Simulation summary

| formula | space group | case | method | remark | result | measured |
|---|---|---|---|---|---|---|
| In2Ti2N | R-3m, No. 166 | - | MACE-MPA-0 (machine-learned potential) | - | formation energy -0.85 eV per atom | - |
| ordered AlAs0.5Sb0.5 | P3m1, No. 156 | P = 2 GPa | r2SCAN | - | change in volume -2.916 % | - |
| Zn2Pd3Ti | P4/mmm, No. 123 | - | r2SCAN | - | net magnetic moment 0.13 μB per atom | - |
| IrCr3Zr2 | R-3m, No. 166 | same cell size and shape as Zr2V3Ir | PBEsol+DMFT | - | largest lasting moment of a d shell in the paramagnet 0.931 μB; largest instantaneous moment of a d shell 2.342 μB; mass enhancement of the quasiparticles 1.732 | - |
| Rb2PdC2 | P-3m1 | - | HSE06 | - | computed smallest direct gap 2.447 eV | smallest direct gap = 2.77 eV (powder, diffuse reflectance) |
| BiNbO4 | Pbcn | on the lattice of BiVO4 | r2SCAN+D3(BJ) | without LO-TO splitting | highest zone-center phonon frequency 785 cm⁻¹ | unstrained BiNbO4 (Pnna): highest zone-centre phonon = 894 cm⁻¹ (powder, Raman scattering at room temperature) |
| InBPSb | Pmm2, No. 25 | - | MGGAC | - | density of states within about 0.2 eV of the Fermi level 0.188 states/eV per atom | - |
| Ir2VTa | I-4m2, No. 119 | same cell size and shape as TaCoIr2 | r2SCAN | without LO-TO splitting | highest zone-center phonon frequency 305 cm⁻¹ | - |
| Pd2La2PAsO2 | P4mm, No. 99 | - | optPBE-vdW | - | volume 18.6 Å³ per atom | - |
| CdAl2S4 | R-3m | - | RPA@r2SCAN | - | formation energy -1.21 eV per atom | - |
| GaAl2P3 | I-4m2 | at 0.5 GPa | r2SCAN | - | lattice constant a 3.859 Å; lattice constant c 16.35 Å; density 2.954 g/cm³; mean distance to the nearest neighbour 2.361 Å; shortest distance from P to its first shell of neighbours 2.360 Å; longest distance from P to its first shell of neighbours 2.364 Å | - |
| ordered Sn0.2Si0.8 | Imma, No. 74 | - | HSE12 | - | computed band gap 0.00 eV | - |
| GaAgPdHf | F-43m, No. 216 | - | PBEsol | - | volume 16.5 Å³ per atom | - |
| MgCu2PbTe4 | I-42m | - | LDA | - | volume 30.0 Å³ per atom | - |
| RuAuBi2O6 | R3 | - | r2SCAN | doubtful; without LO-TO splitting | highest zone-center phonon frequency 605 cm⁻¹ | - |
| SnCsSb | P3m1, No. 156 | - | TM | doubtful: the gap is so narrow that the bands may be inverted | hole mass (harmonic mean over directions) 0.184 m_e | - |
| CsRbCaClI3 | Imm2 | - | r2SCAN | - | lattice constant a 5.355 Å; lattice constant b 6.115 Å; lattice constant c 19.33 Å; density 3.539 g/cm³; mean distance to the nearest neighbour 3.177 Å | - |
| Li2AgBiBr6 | R3 | - | PBEsol | - | lowest optical phonon at the zone centre (negative if imaginary) 39.93 cm⁻¹; mean electronic relative permittivity 5.114; long-wavelength refractive index (mean over directions) 2.261; birefringence (extraordinary less ordinary index) 0.005 | - |
| RbClF | I4/mmm | - | PET-MAD-S 1.6 (machine-learned potential) | - | volume 24.6 Å³ per atom | - |
| L12 Al3Nb | - | - | r2SCAN | - | elastic constant C44 106.5 GPa; Poisson's ratio (Hill average) 0.256; longitudinal speed of sound in a polycrystal 7.184 km/s; transverse speed of sound in a polycrystal 4.113 km/s; elastic Debye temperature 544.1 K | - |
| GeI2 | R-3m, No. 166 | - | HSE06 | - | computed smallest direct gap 2.636 eV | GeI2 (P-3m1): band gap = 2.59 eV (optical measurement) |
| ThSrCl6 | R-3, No. 148 | strained +2.25% in shear between [11-20] and [0001] | r2SCAN+D4 | - | computed smallest direct gap 5.200 eV | - |
| LaCuSnS3 | P21/m | -2% biaxial strain in the (001) plane | r2SCAN | doubtful: it relaxed to a cell whose proportions differ from the given one's by over 8% | volume 24.4 Å³ per atom | - |
| CuRh2W | Pmmm, No. 47 | - | PBEsol | - | formation energy -0.14 eV per atom | - |